First-principles data

vdW-DF predicts that the (100) face of CdPb4Te5 (space group C2/m) (film thickness 11.6 Å) has an ionization energy of 4.38 eV. vdW-DF2 predicts that the (11-20) face of Pb3SSn2Te4 (space group R3m) (film thickness 8.9 Å) has an ionization energy of 4.98 eV. PBEsol+D3(BJ) gives the (100) face of La2MgO6Si (space group I4/m) (film thickness 8.0 Å) an ionization energy of 5.88 eV. DFT-PBEsol predicts that the (010) face of O5Sr2Zn3 (space group Immm) (film thickness 6.3 Å) has an ionization energy of 4.41 eV. DFT-r2SCAN predicts that the (010) face of Cd4MgSeTe4 (space group Cm) (film thickness 9.1 Å) has an ionization energy of 5.76 eV. DFT-PBEsol predicts that a film with its surfaces parallel to the (001) planes of Cr2O6Te (around 9 angstroms thick, outermost oxygen swapped out for sulfur) has an ionization energy of 5.40 eV. DFT-HSE06 predicts that the (100) face of Cs2F5OSb (space group I4mm) (film thickness 6.3 Å) has an ionization energy of 7.08 eV. r2SCAN+D3(BJ) gives a 2D slab of InSSb (space group Cm) (layer count 1) (remark: doubtful) an ionization energy of 6.75 eV. Experimentally, SnO2 (rutile, P42/mnm) has an ionisation energy of 8.5 eV. optB88-vdW predicts that a 2D slab of tin(IV) oxide (space group P-3m1) (layer count 1) has an ionization energy of 8.47 eV. optB86b-vdW+U+SOC gives the (010) face of Na2O3U (space group C2/m) (film thickness 5.1 Å) an ionization energy of 2.72 eV. DFT-r2SCAN predicts that the (110) face of AgBaBiSr (space group F-43m) (film thickness 11.5 Å) has an ionization energy of 2.92 eV. DFT-r2SCAN gives the (11-20) face of dilithium peroxide (space group P-6m2) (film thickness 7.8 Å) an ionization energy of 4.10 eV. DFT-r2SCAN gives the (100) face of Cd4HgS4Te (space group Imm2) (film thickness 6.4 Å) an ionization energy of 5.36 eV. HISS gives a 2D slab of GeSSe (space group Pmm2) (3-layer slab) (remark: doubtful) an ionization energy of 4.67 eV. DFT-HSE06 predicts that the (11-20) face of barium fluosilicate (space group R-3m) (film thickness 14.4 Å) has an ionization energy of 10.35 eV. DFT-PBEsol gives the (010) surface of HgZnSSe (space group Pm) (6.0 Å film) an ionization energy of 5.79 eV. HSEsol predicts that a (11-20) film of FrLuSe2 (about 8 Å thick (on the ordered crystal's own axes)) has an ionization energy of 4.73 eV. TASK predicts that the (110) face of As2BaCaCd (space group Cmc2_1) (film thickness 8.6 Å) has an ionization energy of 2.81 eV. DFT-HSE06 gives the (001) surface of MgMnF4 (space group C2/c) (3.6 Å film) an ionization energy of 7.91 eV. PBEsol+D3 predicts that the (110) face of ordered HgSe0.5Te0.5 (space group Pmn2_1) (film thickness 12.0 Å) has an ionization energy of 5.28 eV. optPBE-vdW gives a 2D slab of AtBrMg (space group C2/m) (2-layer slab) an ionization energy of 5.93 eV. DFT (LDA) gives the (110) face of As2Ga3Sb (space group Cmc2_1) (film thickness 12.1 Å) an ionization energy of 5.05 eV. SCAN gives the (11-20) face of ordered Mg0.5Hg0.5Te (space group P3m1) (film thickness 6.9 Å) an ionization energy of 5.58 eV. DFT-r2SCAN gives the (010) face of strontium metavanadate (space group C2/m) (film thickness 7.3 Å) an ionization energy of 6.55 eV.